DFT results

Q: What does DFT-LDA give for a (100) slab of TiWO4 in #51 (thickness t = 3.9 Å) (remark: doubtful: it includes the strain energy of another functional's geometry)?
A: The surface energy is 0.95 J/m2.

Q: What does PBE+D3(BJ) give for neutral antisite sulfur on the tellurium sublattice (3-fold site) in ordered Bi2S1.5Te1.5 in #2 (30-site supercell)?
A: The mean outward shift of the defect site's first shell of neighbours is -0.034 Å and the largest shift of a host atom is 0.064 Å.

Q: What does MACE-MPA-0 (machine-learned potential) give for CuP2 (copper diphosphide) in #14?
A: The volume is 16.2 Å³/atom.
In the lab, it shows a volume of 16.14 Å³/atom (diffraction).

Task: estimate the MS2 result for the (001) surface of CdSbS2Cl in Pnma (6.4 Å film) (remark: doubtful: it includes the strain energy of another functional's geometry).
Answer: surface energy 0.31 J/m2